Calculated properties

Rb3Mn2FeF9 (P63/mmc) by PBE+U -> energy of formation -2.9 eV per atom
RbAu (Pm-3m, #221), biaxially strained by -1.5% in the (001) plane by GGA-PBEsol -> volume 32 Å³ per atom [observed: unstrained RbAu (Pm-3m): volume 34.64 Å³/atom (diffraction)]
AgCuHgI4 (P222, #16) by MACE-MPA-0 (machine-learned potential) -> energy of formation -0.4 eV per atom
GeSe, two-dimensional crystal, biaxially strained in plane by +0.5% by HSE (remark: doubtful) -> ionization potential 6.1 eV
SrSc2HfO6 (Imm2), -1.5% biaxial strain in the (001) plane by GGA-PBEsol -> volume 12 Å³ per atom
Ti4C3Si MAX phase by PET-MAD-S 1.6 (machine-learned potential) -> lowest optical phonon at the zone centre (negative if imaginary) 74.85 cm⁻¹
RbGeI3 (Pm-3m) by GGA-PBEsol -> volume 40 Å³ per atom [observed: volume 43.07 Å³/atom (diffraction)]
CaCu5-type LaCo5 (P6/mmm), at 12 GPa by GGA-PBEsol -> change in volume -6.755 %